{"compound": "ordered Cd₀.₅Zn₀.₅O", "space_group": "P3m1", "method": "DFT (PBE)", "volume [Å³ per atom]": 14.5}
{"compound": "1T-SnSe₂", "method": "PBE+D3(BJ)", "volume [Å³ per atom]": 25.6, "experiment": "volume = 25.64 Å³/atom (diffraction)"}
{"compound": "MoSe2", "space_group": "P21/m", "method": "r²SCAN+D3(BJ)", "volume [Å³ per atom]": 20.9}
{"compound": "PtTe2", "space_group": "P-3m1", "method": "r²SCAN+D3(BJ)", "volume [Å³ per atom]": 24.7, "experiment": "volume = 24.43 Å³/atom (diffraction)"}
{"compound": "NiIrRu₂", "space_group": "Pmm2", "system": "+1.5% uniaxial strain along [100]", "method": "DFT (PBEsol)", "volume [Å³ per atom]": 13.0}
{"compound": "AlIr", "space_group": "P3m1", "system": "-1% biaxial strain in the (0001) plane", "method": "DFT (PBE)", "volume [Å³ per atom]": 14.4}
{"compound": "ordered Si₂.₇₅Ge₀.₂₅N₄", "space_group": "P1", "system": "+1% uniaxial strain along [001]", "method": "SevenNet-l3i5+D3(BJ) (machine-learned potential)", "volume [Å³ per atom]": 10.7}
{"compound": "ordered Al₀.₂₅Ga₀.₇₅N", "space_group": "Cc", "method": "DFT (PBEsol)", "volume [Å³ per atom]": 11.1}